compound & symmetry & system & lab value & method & remark & result \\
\hline
cubic LaPd$_{2}$Sb & Fm$\bar{3}$m, no. 225 & - & - & PBEsol & - & volume 20.6 Å³ per atom \\
monoclinic ordered Y$_{2}$S$_{0.5}$Te$_{2.5}$ & C2/m, no. 12 & - & - & HSE06 & - & volume 33.0 Å³ per atom \\
Mn2CoAl & F-43m & +1.5% biaxial strain in the (110) plane & unstrained Mn2CoAl (F-43m): saturation moment per atom = 0.515 μB (polycrystal, 5 K, SQUID VSM magnetisation) & WC & - & net moment 1.83 μB per atom \\
trigonal PdAuAg$_{2}$ & P$\bar{3}$m1, no. 164 & - & - & r²SCAN & doubtful: the cell is unstable against strain in DFT & elastic constant C11 83.94 GPa; elastic constant C12 109.2 GPa; elastic constant C13 75.89 GPa; elastic constant C33 184.3 GPa; elastic constant C44 37.17 GPa \\
tetragonal MgCd$_{2}$Hg$_{2}$Te$_{5}$ & I$\bar{4}$m2, no. 119 & +2% uniaxial strain along [001], other dimensions held & - & HSE06 & - & mean distance to the nearest neighbour 2.847 Å; shortest distance from Te to its first shell of neighbours 2.821 Å; longest distance from Te to its first shell of neighbours 2.864 Å \\
tetragonal Ti$_{4}$N$_{2}$O$_{5}$ & I4cm, no. 108 & on the lattice of Zr4N2O5 & - & PBEsol & - & mean electron mass 4.54 electron masses \\
D019 Ti$_{3}$Sn & - & - & - & PBEsol & - & volume 17.3 Å³ per atom \\
MgCu4Sn-type MgYNi$_{4}$ & - & +2% uniaxial strain along [110] & - & MN12-L & - & computed band gap 0.00 eV \\
cubic Kr & Fm$\bar{3}$m, no. 225 & +2% biaxial strain in the (111) plane & unstrained Kr (solid, Fm-3m): electron mass = 0.5 m_e (from Wannier series of methyl iodide impurity, impurity absorption spectra) & rVV10 & - & mean electron mass 0.43 electron masses \\
Cs3K3Sb2 & R-3m & - & - & PBEsol & - & energy of formation -0.25 eV per atom \\
Zr3PdSi3 & C2/m & +4.5% biaxial strain in the (001) plane & - & N12 & - & density of states within about 0.4 eV of the Fermi level 0.494 states/eV per atom \\
triclinic Co$_{8}$P$_{8}$Te$_{5}$Se$_{3}$ & P1, no. 1 & -2% biaxial strain in the (001) plane & - & r²SCAN & - & hole mass (harmonic mean over directions) 0.466 m_e; energy relative to the unstrained cell 14.03 meV/atom; mean in-plane stress, positive in tension -7.308 GPa \\
orthorhombic Cd$_{8}$S$_{3}$O$_{2}$SeTe$_{2}$ & Pmm2, no. 25 & - & - & PBEsol & - & energy of formation -0.55 eV per atom \\
tetragonal Rb$_{3}$MnCl$_{5}$ & I4/mcm, no. 140 & - & - & PBEsol+DMFT & - & largest lasting moment of a d shell in the paramagnet 4.836 μB; largest instantaneous moment of a d shell 4.852 μB \\
triclinic C$_{4}$H$_{5}$N$_{3}$O$_{2}$ & P1, no. 1 & -1% uniaxial strain along [010] & - & LDA & doubtful & mean electron mass 2.72 electron masses \\
tetragonal MgHfYAg & P4mm, no. 99 & - & - & TM & - & volume 22.5 Å³ per atom \\
TlAlPo2 & I4/mcm & +3% biaxial strain in the (001) plane & - & HSEsol & - & computed smallest direct gap 0.607 eV; median energy of the optical transitions 3.422 eV \\
orthorhombic AlNbF$_{8}$ & Amm2, no. 38 & - & - & GW (G0W0 from HSE06) & - & computed smallest direct gap 9.997 eV \\
orthorhombic Zr$_{2}$BC & Cmcm, no. 63 & - & - & r²SCAN & - & energy of formation -0.92 eV per atom \\
alpha-cristobalite GeO$_{2}$ & - & +1.2% shear strain between [100] and [001] & unstrained GeO2 (rutile, P42/mnm): band gap = 4.68 eV & r²SCAN & - & computed smallest direct gap 4.069 eV \\
Pt4AsN7 & R3 & - & - & PBEsol & - & mean electron mass 0.29 electron masses \\
cubic Fe$_{13}$Ge$_{3}$ & Pm$\bar{3}$m, no. 221 & +1.5% biaxial strain in the (001) plane, other dimensions held & - & MACE-MPA-0 (machine-learned potential) & - & energy relative to the unstrained cell 6.441 meV/atom; mean in-plane stress, positive in tension 5.516 GPa \\
trigonal In$_{4}$NP$_{2}$As & P3m1, no. 156 & - & - & LDA & doubtful: it includes the strain energy of another functional's geometry & energy of formation -0.09 eV per atom \\
orthorhombic Hf$_{2}$ZrCo$_{2}$Ga$_{6}$ & Pmmn, no. 59 & - & - & PBE & - & largest spin moment on one atom 0.680 μB \\
trigonal Zn$_{3}$SSe$_{2}$ & P3m1, no. 156 & - & - & AM05 & - & mean electron mass 0.13 electron masses \\
tetragonal Ag$_{8}$Ge & I4/mmm, no. 139 & on the lattice of Pd8Ge & - & HSE12 & - & computed band gap 0.00 eV \\
NiSnBi & R-3m & - & - & rVV10 & - & elastic constant C33 59.36 GPa; elastic constant C44 12.73 GPa; Poisson's ratio (Hill average) 0.351; longitudinal speed of sound in a polycrystal 2.959 km/s; transverse speed of sound in a polycrystal 1.418 km/s; elastic Debye temperature 164.3 K \\
orthorhombic V$_{2}$MoPb & Ama2, no. 40 & - & - & SevenNet-0 (machine-learned potential) & - & energy of formation 0.30 eV per atom \\
rhombohedral CsIF$_{6}$ & R$\bar{3}$m, no. 166 & - & - & AM05 & - & lowest optical phonon at the zone centre (negative if imaginary) -42.06 cm⁻¹ \\
tetragonal Mn$_{3}$P & I$\bar{4}$, no. 82 & +1.6% uniaxial strain along [001] & - & r²SCAN & doubtful & energy relative to the unstrained cell 2.053 meV/atom; uniaxial stress, positive in tension 3.100 GPa \\
monoclinic Ag$_{2}$HgSiSeTe$_{3}$ & Cm, no. 8 & - & - & PBEsol & - & bulk modulus 42 GPa \\
orthorhombic ScZr$_{2}$Cu$_{3}$Al$_{3}$ & Amm2, no. 38 & - & - & HSE06 & - & density of states within about 0.2 eV of the Fermi level 0.419 states/eV per atom \\